First-principles data

Compound; Symmetry; Case; Functional; Remark; Formation energy per atom [eV atom⁻¹]; measured
Ga2BaSi2O8; C2/c, No. 15; -; DFT (PBE); -; -2.54; -
phase II cesium nitrate; -; -; PBE0; -; -0.99; formation enthalpy -121.14 kcal/mol (298 K)
yellow-phase cesium tin triiodide; Pnma, No. 62; -; revPBE+D3; -; -0.96; -
rutile nickel difluoride; -; -; vdW-DF-cx; -; -1.69; formation enthalpy -157.2 kcal/mol (298 K)
perovskite terbium manganite; -; -; B3LYP; -; -3.00; -
full-Heusler VRu2Si; -; -; PBE+D3; -; -0.61; -
L21 TiCo2Si; -; -; optB86b-vdW; -; -0.67; formation enthalpy -245.6 kJ/mol (powder, 298 K, high-temperature direct synthesis calorimetry)
Tm2S3; Ia-3; -; B3LYP; -; -2.41; -
pyrite-type osmium disulfide; -; -; vdW-DF-cx; -; -0.49; formation enthalpy -0.504 eV/atom (298 K)
Bi2ZnB2O7 (bismuth zinc oxyborate); Pba2, No. 32; -; r²SCAN, corrected for spin-orbit coupling; -; -1.86; -
half-Heusler SnPdHf; -; geometry: r2SCAN; RPA; from white Sn; -0.81; -
δ-yttrium sesquisulfide; -; -; PBE0; -; -2.34; formation enthalpy -1180 kJ/mol (298 K)
B2 AlIr; Pm-3m, No. 221; -; HSE06 hybrid DFT; -; -1.17; formation enthalpy -185 kJ/mol (give or take 0.018, by direct synthesis calorimetry)
niobium iron antimonide half-Heusler; -; -; r²SCAN, corrected for spin-orbit coupling; -; -0.25; -
Fe2YbO4; R-3m, No. 166; -; DFT-LDA; -; -2.03; -
C14 ScMn2; P63/mmc; -; optB88-vdW; -; -0.21; -
Cu12Sb4S13; I-43m; -; DFT (PBEsol); -; -0.25; formation enthalpy -929.8 kJ/mol (powder, 298 K, EMF with a Cu+ solid electrolyte)
Re2P; Pnma, No. 62; -; HSE06, corrected for spin-orbit coupling; -; -0.36; -
L12 Pd3Fe; -; -; DFT (PBEsol); -; -0.08; formation enthalpy -63.99 kJ/mol, or -0.1658 eV/atom (high-temperature direct synthesis calorimetry)
BiSeI (bismuth selenoiodide); Pnma, No. 62; -; DFT (PBE); it relaxed far from the starting structure; -0.43; formation enthalpy -27.2 kcal/mol (vapour pressure measurement)
rock salt ytterbium monosulfide; -; -; revPBE; -; -2.02; formation enthalpy -97.9 kcal/mol (298 K)
CdI2-type magnesium iodide; -; -; r2SCAN meta-GGA; -; -1.23; formation enthalpy -1.243 eV/atom (298 K)
BiAgP2S6; P-1, No. 2; -; r²SCAN+rVV10, corrected for spin-orbit coupling; -; -0.32; -
Co3Nb; P6_3mc, No. 186; -; rev-vdW-DF2; -; -0.12; Co3Nb (phase not stated): formation enthalpy -14.1 kcal/mol (298 K)